[GGA-PBE] perovskite KMgF3 [Pm-3m, No. 221]: bulk modulus B = 67 GPa [observed: bulk modulus = 75 GPa (cubic perovskite, adiabatic)]
[GGA-PBEsol] Ta2NbCN2 [P3m1, No. 156]: formation energy = -1.00 eV per atom
[vdW-DF2] elpasolite Cs2AgBiBr6, under 6 GPa pressure: computed lowest direct bandgap = 2.377 eV [observed: Cs2AgBiBr6 (Fm-3m): smallest direct gap = 2.5 eV (film, optical absorption)]
[PBE+D4] zinc-blende BeTe, (110) biaxial strain, ε = +2.4%: atomic volume = 22.7 Å^3/atom
[DFT-LDA] Sc2InN3 [I4/mmm]: reciprocal of the direction-averaged inverse hole effective mass = 0.474 mₑ
[r²SCAN] ScCuS2 [P3m1, No. 156]: atomic volume = 18.2 Å^3/atom [observed: volume = 18.40 Å³/atom (diffraction)]
[GGA-PBEsol] L12 TiZn3: atomic volume = 14.3 Å^3/atom [observed: volume = 15.20 Å³/atom (diffraction)]
[GGA-PBEsol] zinc-blende AlP: atomic volume = 20.4 Å^3/atom
[GGA-PBE] MoTiGe2Si2 [F222, No. 22]: atomic volume = 14.8 Å^3/atom
[r²SCAN] WAlN2 [P3m1]: atomic volume = 11.1 Å^3/atom
[PET-OMAD-S (machine-learned potential)] TaSi2C3 [I-4m2, No. 119]: Hill-averaged shear modulus G_H = 81.58 GPa, Hill Young's modulus E_H = 216.3 GPa, C11 = 383.2 GPa, C12 = 77.82 GPa, C13 = 151.1 GPa, C33 = 335.8 GPa
[GGA-PBEsol] NaNGeO [R3m, No. 160] (remark: doubtful: the cell is unstable against strain in DFT): C11 = 32.10 GPa, C12 = 15.48 GPa, C13 = 16.83 GPa, C33 = 89.63 GPa, C44 = -86.67 GPa
[PET-OMAD-S (machine-learned potential)] SrB6 [Pm-3m, No. 221]: atomic volume = 10.4 Å^3/atom
[GGA-PBE] antifluorite Rb2S [Fm-3m, No. 225] (remark: doubtful): reciprocal of the direction-averaged inverse hole effective mass = 3.582 mₑ
[GGA-PBEsol] Al [Fm-3m, No. 225]: bulk modulus B = 83 GPa [observed: bulk modulus = 72.2 GPa (300 K)]
[GGA-PBEsol] rock-salt NaBr [Fm-3m], at 6 GPa: reciprocal of the direction-averaged inverse hole effective mass = 0.793 mₑ, Hill-averaged shear modulus G_H = 19.05 GPa, Hill Young's modulus E_H = 50.44 GPa, C11 = 106.7 GPa, C12 = 18.31 GPa [observed: NaBr (Fm-3m) at ambient pressure: Young's modulus = 29 GPa; NaBr (rock salt, Fm-3m) at ambient pressure: shear modulus = 11.71 GPa (300 K, Hill average of single-crystal elastic constants, ultrasonic pulse); NaBr (rock-salt, Fm-3m) at ambient pressure: C11 = 38.7 GPa (single crystal, 293 K), C12 = 9.7 GPa (single crystal, 293 K)]